Computed values

YbVO4 (I41/amd) was studied in RPBE, where its formation energy equals -2.57 eV per atom. Within PBEsol, harmonic, on the crystal relaxed again in that, ilmenite nickel titanium trioxide is found to have a highest phonon at Γ with LO-TO splitting of 674 cm⁻¹. When HgSe (F-43m) is measured, the formation enthalpy is -43.3 kJ/mol, or -0.224 eV/atom. Within PBE0, tiemannite (mercury(II) selenide) is found to have a formation energy of -0.32 eV per atom. Within HSEsol, CuHgSe₂O₆ (P2₁/c, no. 14) is found to have a lattice constant a of 7.498 Å, a lattice constant b of 10.440 Å, a lattice constant c of 7.404 Å and a cell angle β of 95.00 degrees. Within mBJ, Zn2PN3 (Cmc21) (on the r2SCAN structure) is found to have a calculated least direct gap of 4.58 eV. In the lab, Pt2V (Immm) shows a formation enthalpy of -111.6 kJ/mol (direct synthesis calorimetry at 1473 K). Within RPBE, MoPt2-type Pt₂V is found to have a formation energy of -0.55 eV per atom. rhombohedral titanous fluoride was studied in rVV10, where its net magnetic moment equals 0.25 μB per atom. Measurements on Rh2Ho (Fd-3m) find a volume of 17.06 Å³/atom (diffraction). C15 Rh₂Ho was studied in r2SCANh, where its volume equals 17.1 Å³ per atom.